Simulation summary

[EAM (force field)] WMo₅ (space group P2/m, no. 10), ε_[100] = -1%, uniaxial: E_strain = 1.603 meV atom⁻¹, uniaxial normal stress (compression negative) = -3.310 GPa
[LDA] MgZnSn₂O₆ (space group R3, no. 146): V/N = 11.2 Å³/atom
[Vashishta (force field)] 4H-SiC, ε_[0001] = +0.5%, uniaxial: E_strain = 0.296 meV atom⁻¹, uniaxial normal stress (compression negative) = 1.863 GPa
[PBE+D3(BJ)] Hf₂ZrSnS₈ (space group P2/m, no. 10), biaxial ε_∥ = +1.2%, (001) plane: V/N = 22.3 Å³/atom
[r2SCAN] Ru₄IrCu₃Al₆ (space group Amm2, no. 38), biaxial ε_∥ = +1%, (001) plane: longest Al–X distance (X = first-shell neighbor) = 3.203 Å, ε_zz (z normal to the (001) plane) = -0.757 %
[PET-OMat-S (machine-learned potential)] W2Mo2Ru3Rh (space group Pm): formation energy per atom = 0.04 eV per atom
[optB88-vdW] BaCaIr₂O₆ (space group P4/mmm, no. 123), pressurized to 3 GPa: average DOS within approximately ±0.2 eV of the Fermi level = 0.546 states/eV per atom
[r2SCAN] RbBe2BO3F2 (space group R32), at 5 GPa: unit-cell parameter a = 4.435 Å, c-axis length = 17.28 Å, calculated density = 3.389 g/cm³, mean nearest-neighbor separation = 1.575 Å, average Rb-site bond length (6 nearest neighbors) = 2.690 Å; vs measured: RbBe2BO3F2 (R32) at ambient pressure: a = 4.434, c = 19.758 Å (single crystal, X-ray diffraction)
[HSE03] TiHf₂NbO₈ (space group C2/m, no. 12): magnetization M = 0.08 μ_B/atom
[MACE-MPA-0 (machine-learned potential)] AuAl (space group Fd-3m): V/N = 17.4 Å³/atom
[PBEsol] MgZnW2O8 (space group P2), +2.4% uniaxial strain along [001]: unit-cell parameter a = 4.647 Å, cell length b = 5.658 Å, c-axis length = 5.048 Å, calculated density = 7.323 g/cm³, mean nearest-neighbor separation = 1.886 Å, min. Zn–1NN distance = 2.032 Å
[LDA] GeGa₂Te₄ (space group R3̄m, no. 166), pressurized to 3 GPa: average DOS within approximately ±0.2 eV of the Fermi level = 0.502 states/eV per atom
[PET-OMat-S (machine-learned potential)] Ag₅NiSn₂ (space group Pmm2, no. 25), ε_[100] = +2%, uniaxial: V/N = 18.4 Å³/atom
[PBE] Rh2O3(II)-type In₂O₃, strained +6.75% in shear between [010] and [100] (remark: doubtful): hole effective mass (harmonic mean over directions) = 2.765 m_e
[PBEsol] PtAu (space group Pm3̄m, no. 221): average DOS within approximately ±0.2 eV of the Fermi level = 0.726 states/eV per atom, mean magnitude of the group velocity on the Fermi surface = 4.597 10⁵ m/s
[rigid-ion Morse (force field)] MgZnSiGeO₆ (space group R3, no. 146), biaxial ε_∥ = -3%, (0001) plane: E_strain = 28.82 meV atom⁻¹, half-trace of the in-plane stress tensor (compression negative) = -16.93 GPa
[PBE] Ca₂TiRuO₆ (space group P4/mmm, no. 123): calculated density = 4.579 g/cm³, mean nearest-neighbor separation = 2.088 Å, unit-cell parameter a = 3.877 Å, c-axis length = 7.843 Å, average Ca-site bond length (12 nearest neighbors) = 2.752 Å
[PBE] ordered CdS₀.₅Se₀.₅ (space group Cm, no. 8), biaxial ε_∥ = -0.5%, (100) plane: longest Se–X distance (X = first-shell neighbor) = 2.669 Å, ε_zz (z normal to the (100) plane) = 0.571 %
[PBEsol] Mg2ZnHgSTe3 (space group Pmm2), -1% biaxial strain in the (001) plane: computed min. direct gap = 0.580 eV
[PBE+D3(BJ)] TaMoS₃Te (space group P3m1, no. 156): V/N = 19.1 Å³/atom
[GFN1-xTB (tight binding)] Mo₃ReS₈ (space group Imm2, no. 44), ε_[100] = -1.2%, uniaxial (remark: doubtful: it relaxed to a cell whose proportions differ from the given one's by over 8%): average DOS within approximately ±0.4 eV of the Fermi level = 0.234 states/eV per atom, E_strain = 0.846 meV atom⁻¹, uniaxial normal stress (compression negative) = -1.303 GPa
[LDA] nitratine (NaNO₃): unit-cell parameter a = 5.010 Å, c-axis length = 15.51 Å, calculated density = 2.511 g/cm³, mean nearest-neighbor separation = 1.458 Å; vs measured: a = 5.071, c = 16.818 Å (calcite type (NaNO3 structure), hexagonal cell, 296 K), density 2.3 g/cm³ (soda nitre)
[HSE06@PBE] Ba2CaWO6 (space group Fm-3m), +1.6% biaxial strain in the (001) plane: computed min. direct gap = 4.633 eV; vs measured: unstrained Ba2CaWO6 (I4/m): optical gap 3.6 eV (at room temperature, from the onset of optical absorption)
[r2SCAN] Ge₂Ga₂Te₅ (space group P3̄m1, no. 164) (remark: doubtful: it includes the strain energy of another functional's geometry): formation energy per atom = -0.13 eV per atom
[PBEsol] SnCuO₂, two-dimensional structure, +0.8% uniaxial strain along the shortest lattice vector: mean nearest-neighbor separation = 2.002 Å, thickness t measured between outermost atomic centres = 1.517 Å, min. O–1NN distance = 1.920 Å, longest O–X distance (X = first-shell neighbor) = 1.938 Å, resulting in-plane strain in the transverse direction = -0.373 %
[SevenNet-l3i5 (machine-learned potential)] ordered InAs₀.₅Sb₀.₅ (space group P4̄m2, no. 115) (remark: without LO-TO splitting): highest optical phonon frequency at Γ = 189 1/cm
[HSE03] ScAl₃O₆ (space group R3, no. 146), ε_[0001] = +1.2%, uniaxial: computed band-gap energy = 6.99 eV
[PBEsol] Ir2PtRuSi4 (space group Pm): V/N = 14.0 Å³/atom
[rVV10] SnGeSeTe (space group R3m, no. 160): V/N = 29.3 Å³/atom
[RPBE+D3] InB₃Sb₄ (space group P4̄3m, no. 215): bulk modulus K = 75 GPa
[PBEsol] Sr₆SnGeO₂ (space group Pmma, no. 51), Pmma ordered phase, 33% dissimilar pairs: V/N = 25.8 Å³/atom
[PBE] Ru₂NiGe₂Si (space group P3m1, no. 156): average DOS within approximately ±0.2 eV of the Fermi level = 0.961 states/eV per atom